Ti4C3N in R-3m; PBEsol; resistivity at 300 K of a square wire 8 nm wide: 30.2 μΩ cm
Fe5Mn2 in P-1; r2SCAN; bulk modulus: 123 GPa
CdK4O3 in Cc; r2SCAN; computed band gap: 1.51 eV
Zn3CdTe4 in P-43m; phonons at Γ and the response to a field (r2SCAN+rVV10); static permittivity, as AMSET was given it: 10.5; polar phonon's effective energy: 24 meV
BiSbTe3 in Pnma; HSE06+D3; energy of formation: -0.15 eV per atom
Sc3As2S in Immm; r2SCAN; energy of formation: -1.80 eV per atom
SnCdAg2Se2S2 in C2; r2SCAN; shear modulus: 14 GPa; Young's modulus: 38 GPa
PdTe2 in P-3m1; r2SCAN; phonon-limited resistivity at 300 K along the best direction in r2SCAN: 22.05 μΩ cm; ratio of the highest to the lowest resistivity by direction in r2SCAN: 1.20; phonon-limited resistivity at 77 K by Ziman's formula in r2SCAN: 4.82 μΩ cm; rise of the phonon-limited resistivity with temperature at 300 K in r2SCAN: 0.345 % per K; Drude lifetime of the electrons at 300 K in r2SCAN: 7.3 fs; plasma energy in r2SCAN: 5.35 eV [lab value: plasma energy = 4.5 eV (in the basal plane, 10 K, infrared reflectivity)]